Simulation summary

Formula & Space group & Case & Theory & Remark & Result & measured \\
\hline
AgAuAlAsS4 & P1, triclinic & - & HISS & doubtful: it relaxed to a cell whose proportions differ from the given one's by over 8% & directionally averaged hole effective mass (harmonic mean) 1.284 m_0; highest Gamma-point phonon wavenumber of the calculated cell 526.5 cm^-1 & - \\
MgLaCu2 & Fm-3m, cubic & +2.4% biaxial strain in the (111) plane & HSE06 hybrid DFT & - & electronic DOS in a window of about ±0.2 eV centered on the Fermi energy 0.685 states/eV per atom; Fermi velocity averaged over the Fermi surface 4.620 10⁵ m/s; average in-plane normal stress (+ tensile, − compressive) 1.275 GPa & - \\
RbSiH2 & C2, monoclinic & +2% biaxial strain in the (100) plane, other dimensions held & r2SCAN meta-GGA & - & theoretical band gap 2.4 eV & - \\
NbRuPdCu & Pmmm, orthorhombic & on the lattice of NbRuNiCu & r2SCAN meta-GGA & - & electronic DOS in a window of about ±0.2 eV centered on the Fermi energy 0.254 states/eV per atom; Fermi velocity averaged over the Fermi surface 4.791 10⁵ m/s & - \\
Sr3Sc2O5S & P4/mmm, tetragonal & - & AM05 & - & V/N 16 Å3/atom & - \\
CsZn2 & Imma, orthorhombic & on the lattice of CsHg2 & DFT-LDA & - & theoretical band gap 0.0 eV & - \\
Ca2Rh3Mg & R-3m, rhombohedral & - & PBEsol+DMFT & - & largest screened d-shell local moment in the paramagnetic phase 0.102 Bohr magnetons; largest instantaneous d-electron local moment 1.066 Bohr magnetons; quasiparticle mass enhancement 1.196 & - \\
AlGa3SnSb2Te & Cm, monoclinic & - & PET-OMAD-S (machine-learned potential) & - & formation energy from the elements -0.1 eV atom⁻¹ & - \\
Mo3Al2GaSb3 & Fmm2 & - & SG4 & - & V/N 17 Å3/atom & - \\
SrO2 & Cmcm & - & DFT (PBEsol) & without LO-TO splitting & highest-frequency Γ mode without LO–TO splitting 900 cm^-1 & SrO2 (I4/mmm): highest zone-centre phonon 865 cm⁻¹ (powder, Raman) \\
Sc2AlO & P6_3/mmc, hexagonal & - & HSE06 hybrid DFT & without LO-TO splitting & highest-frequency Γ mode without LO–TO splitting 433 cm^-1 & - \\
Mg5ZnS2Te4 & P3m1, trigonal & +2.4% biaxial strain in the (0001) plane & AM05 & - & E_strained − E_unstrained 7.652 meV per atom; average in-plane normal stress (+ tensile, − compressive) 1.684 GPa & - \\
SnCd2Zn3Te6 & P3m1, trigonal & - & HSE06 hybrid DFT & - & density 5.388 g cm⁻³; avg. NN distance r_NN 2.761 angstrom; a-axis lattice constant 4.469 angstrom; cell length c 23.26 angstrom; Sn-site bond length averaged over the 4 nearest neighbours 3.108 angstrom & - \\
PtAl & P2/m, monoclinic & - & optB88-vdW & - & electronic DOS in a window of about ±0.4 eV centered on the Fermi energy 0.339 states/eV per atom & - \\
MgLu3O & Pm-3m & +1% biaxial strain in the (111) plane & r²SCAN+D4 & - & electronic DOS in a window of about ±0.2 eV centered on the Fermi energy 0.490 states/eV per atom & - \\
Ca2PdZnP2 & P-6m2, hexagonal & - & r2SCAN meta-GGA & - & formation energy from the elements -1.0 eV atom⁻¹ & - \\